Crystal	Symmetry	Theory	Volume [Å³/atom]	lab value
Ga5In3P8	R3m	PBEsol	22.0	-
ZnSr3	P4/mmm	PET-MAD-S 1.6 (machine-learned potential)	41.8	-
Rh2BaGeP	I4mm	r2SCAN+rVV10	20.6	-
Al4CdP4Te	R3m	r2SCAN	22.8	-
InAg2	Immm	HSE06	19.4	-
Hf3Ta2Zr	P4/mmm	revTPSS	20.3	-
AlGaIrCa	R3m	PBEsol	20.5	-
MgCaSrAsSb	Cmc21	LDA	27.8	-
beryllium telluride	F-43m	r2SCAN	22.6	-
SnInIBr2	C2/m	r2SCAN+SOC	39.2	-
AlCu2Ti	F-43m	HSE06	13.7	AlCu2Ti (Fm-3m): volume 13.66 Å³/atom (diffraction)
TlAgGeBr6	P312	AM05	33.2	-